DFT results

* CuAsS in P-3m1, -0.8% biaxial strain in the (10-10) plane: PBEsol cell volume per atom 18.7 Å³ per atom; vs lab value: unstrained CuAsS (Pnma): volume = 19.37 Å³/atom (diffraction)
* tetragonal Cd₄Se₅Sn in I4/mmm, +1% [110] uniaxial strain: PBEsol cell volume per atom 23.1 Å³ per atom
* Cu3Sn in Immm: SevenNet-0 (machine-learned potential) cell volume per atom 14.4 Å³ per atom; vs lab value: Cu3Sn (Cmcm): volume = 14.29 Å³/atom (293 K, diffraction)
* InGeTe2 in R-3m: HISS cell volume per atom 27.9 Å³ per atom